Computed values

rhombohedral In7Te10 (R32)
functional: r²SCAN
energy of formation: -0.46 eV per atom

trigonal Nb3B2 (P-3m1)
functional: G0W0 from r²SCAN
lifetime of electrons at 2 eV by G0W0: 6.6 fs
inelastic mean free path of electrons at 2 eV by G0W0: 3.8 nm
inelastic mean free path of electrons at 5 eV by G0W0: 0.7 nm
lifetime of holes at 2 eV by G0W0: 7.8 fs
inelastic mean free path of holes at 2 eV by G0W0: 1.8 nm

La2Al2Ge3 (C2/m)
functional: isotropic Eliashberg theory in r²SCAN
superconducting temperature by isotropic Eliashberg theory: 2.4 K

Bi2Ge2S5 (P-3m1)
functional: r²SCAN+D4
energy of formation: -0.29 eV per atom

Cu3Cr3Te8 (R-3m)
functional: r²SCAN, for the best-conducting or the mean polarisation
remark: above a zero of ε1 at 1.19 eV that is too damped to count
energy of the lowest plasmon for the best-conducting or the mean polarisation: 16.92 eV

Hf3Te2 (I4/mmm)
functional: PBEsol with the coupling to phonons, with spin-orbit coupling
Sommerfeld coefficient γ, with spin-orbit coupling: 6.80 mJ/(mol K²)

tetragonal MgHg2CdS4 (I-42m), temperature: 300
functional: HSE06
lattice thermal conductivity along c at 300 K by the Boltzmann equation in HSE06: 1.46 W/(m K)

(001) tetragonal AgIn2PSe2 surface (I-4m2)
functional: r²SCAN+rVV10
surface energy: 0.33 J/m²

Ca2Fe7O11 (C2/m)
functional: r²SCAN+U
bulk modulus: 167 GPa

orthorhombic Tm4Pd3Ge (Pmm2)
functional: r²SCAN
bulk modulus: 95 GPa

triclinic Y4NiMn3O12 (P-1)
functional: r²SCAN+U
largest atomic moment: 3.34 μB
magnetisation: 0.68 T
lead of parallel spins over the best other order: 9 meV per magnetic atom

Ba2TaO4 (I4/mmm)
functional: r²SCAN
density: 7.70 g/cm³
cohesive energy: 6.39 eV/atom
states at Fermi level: 0.29 per eV per atom

rhombohedral lithium hexafluorotantalate (LiTaF6) (R-3)
functional: the Bethe-Salpeter equation for an X-ray absorption spectrum (on r²SCAN's bands)
cross-section at the first peak of the F K edge by the Bethe-Salpeter equation: 1.64 Mb

monoclinic Bi2NiTcO6 (C2/c)
functional: r²SCAN+U
energy of formation: -1.45 eV per atom

trigonal InAs4Te7 (P-3m1)
functional: r²SCAN+rVV10
volume: 28.3 Å³ per atom

orthorhombic perovskite calcium hafnate
functional: G0W0 from r²SCAN, with spin-orbit coupling where it matters, at 300 K
density-of-states mass of the holes by G0W0: 2.09 mₑ

Ba3ZnNb2O9 (P-3m1)
functional: r²SCAN
remark: without LO-TO splitting
top optical phonon: 785 cm⁻¹
observed: highest zone-centre phonon 783.7 cm⁻¹ (powder, 295 K, Raman)

Ca4Al6O12Te (I-43m)
functional: DD-r²SCANH with spin-orbit coupling
calculated band gap: 5.47 eV

(110) orthorhombic Zr6ON2 surface (Pnnm)
functional: r²SCAN
surface energy: 2.01 J/m²

monoclinic As4O5Cl2 (P21/c)
functional: r²SCAN
electronic permittivity by r2SCAN: 3.61

Li4TeO5 (P-1)
functional: HSE06
calculated band gap: 4.90 eV

orthorhombic TlPr3O6 (Cmc21)
functional: r²SCAN
remark: with a line 76% as strong at 56 cm⁻¹
strongest Raman line above 50 cm⁻¹: 497 cm⁻¹

(111) cubic CsAu3Te3 surface (Pm-3n)
functional: r²SCAN+rVV10
work function: 4.52 eV

triclinic Ti2ON2 (P1)
functional: DD-r²SCANH
calculated band gap: 1.99 eV

(201) monoclinic Ca4Ni2RuC5 surface (C2), non-spin-polarized
functional: r²SCAN
surface energy: 1.13 J/m²

orthorhombic Er2ZnGe3 (Fmmm)
functional: r²SCAN
bulk modulus: 47 GPa

monoclinic Ca4Rh3 (C2/c)
functional: r²SCAN
calculated band gap: 0.00 eV

monoclinic Li4CoTeO6 (C2)
functional: r²SCAN+U
remark: the magnetic order is undecided
largest atomic moment: 2.60 μB
magnetisation: 0.31 T
lead of parallel spins over the best other order: 0.0 meV per magnetic atom

CuBC4N4 (P-43m)
functional: HSE06
calculated least direct gap: 4.98 eV

monoclinic Ga4Al2O9 (C2/m)
functional: r²SCAN with independent particles and HSE06's gap, where absorption reaches 1 per μm
remark: by direct transitions alone, 0.10 eV above the indirect gap
photon energy at which absorption reaches 1 per μm: 4.89 eV

orthorhombic Cu2SnTe3 (Imm2)
functional: r²SCAN+rVV10
transmittance of daylight through a film 10 nm thick: 43 %
plasmonic quality −ε1/ε2 at 1064 nm: 0.00
reflectance at 1064 nm: 44 %
contrast of the reflectance between polarisations at 1064 nm: 5 points

tetragonal strontium nickel molybdate
functional: r²SCAN+U
remark: without scattering by spins
lattice thermal conductivity along a at 300 K by the Boltzmann equation in r2SCAN+U: 2.43 W/(m K)
lattice thermal conductivity along b at 300 K by the Boltzmann equation in r2SCAN+U: 2.43 W/(m K)
lattice thermal conductivity along c at 300 K by the Boltzmann equation in r2SCAN+U: 2.82 W/(m K)
lattice thermal conductivity in its best direction at 300 K by the Boltzmann equation in r2SCAN+U: 2.82 W/(m K)
mean lattice thermal conductivity with one isotope of each element at 300 K by the Boltzmann equation in r2SCAN+U: 2.57 W/(m K)